compound	space group	case	measured	functional	remark	volume [Å³ per atom]
Hg3SnSe2Te2	P4/mmm	-	-	PET-OMAD-S (machine-learned potential)	-	25.8
monoclinic Hg₅S₃Se₂	Cm, #8	-	-	SevenNet-0 (machine-learned potential)	-	28.5
Ba6CaAu	I4/mmm	-	-	PET-MAD-S 1.6 (machine-learned potential)	-	50.5
tetragonal GaCuMn₂N	P4/mmm, #123	-	-	r²SCAN	not the ground state	12.4
monoclinic Au₂GeO₃	Cc, #9	-	-	r²SCAN	-	15.4
hexagonal InS (indium(II) sulfide)	P6₃/mmc, #194	4 GPa	InS (Pnnm) at ambient pressure: volume = 23.29 Å³/atom (diffraction)	PET-OMAD-S+D3(BJ) (machine-learned potential)	-	22.8
monoclinic AlAsO₄ (aluminum orthoarsenate)	P2₁, #4	-	AlAsO4 (P3121): volume = 13.68 Å³/atom (diffraction)	HSE	-	15.5
SrCa2MoN4	Pmn21	-	-	vdW-DF-cx	-	17.0